Formula & Space group & observed & Theory & Mean atomic volume [Å³/atom] \\
\hline
AgCaFTe & P4/nmm, no. 129 & - & PET-MAD-S 1.6+D3(BJ) (machine-learned potential) & 20.5 \\
BaCaZn & P2$_1$/m, no. 11 & - & PET-OMAD-S (machine-learned potential) & 36.1 \\
Cd3Se2Te & Fdd2 & - & GGA-PBEsol & 30.0 \\
Al$_4$CaPt & Cmcm, no. 63 & - & r²SCAN & 18.7 \\
MgAl2Se4 & I-42m & - & r²SCAN & 25.2 \\
AsKO$_6$Se & P312, no. 149 & - & r²SCAN & 13.6 \\
EuF$_7$Sn & P2$_1$, no. 4 & volume = 15.08 Å³/atom (293 K, diffraction) & SevenNet-l3i5 (machine-learned potential) & 16.3 \\
FrLuS2 & P63/mmc & - & PET-MAD-S 1.6 (machine-learned potential) & 28.7 \\